Computed values

According to HSE06, AlB2N3 (space group R32) (P = 0.5 GPa) has a calculated band-gap energy of 3.40 eV.
At the PBE level, Hf6Fe7Ga16 (space group I4/mmm) shows a net magnetization of 0.05 μB per atom.
According to PBE+D3(BJ), VSn3S8 (space group P2/m) (under uniaxial strain of -2.4% in the [010] direction) has a near-Fermi-level density of states (DOS, window half-width ≈ 0.4 eV) of 0.307 states/eV per atom, a spin polarization near the Fermi level of 45.83 %, a largest local magnetic moment (spin contribution) of 0.719 μ_B, an E_strained − E_unstrained of 4.560 meV atom⁻¹ and a stress along the uniaxial loading direction (positive for tension) of -2.950 GPa.
According to PBEsol, TaVN2 (space group P4/mmm) (remark: doubtful) has a mean carrier speed at the Fermi energy of 4.817 10⁵ m/s.
According to PBEsol, ZrSn3C4 (space group P-43m) (under uniaxial strain of +0.5% in the [001] direction) has a calculated minimum vertical band gap of 2.071 eV.
According to HSEsol, Ca3In2As4 (space group Pnnm) (+1.5% (010) biaxial strain) has a calculated minimum vertical band gap of 0.719 eV.
At the WC level, Sr2NbTiO6 (space group P4/mmm) (P = 4 GPa) shows a near-Fermi-level density of states (DOS, window half-width ≈ 0.2 eV) of 0.182 states/eV per atom.
In experiments on unstrained Cd2ZnSe3 (alloy, P63mc), the band gap is 1.99 eV (295 K, photoluminescence). According to HSE06@PBE, Cd2ZnSe3 (space group P3m1) (-0.75% (11-20) biaxial strain) has a calculated band-gap energy of 1.53 eV.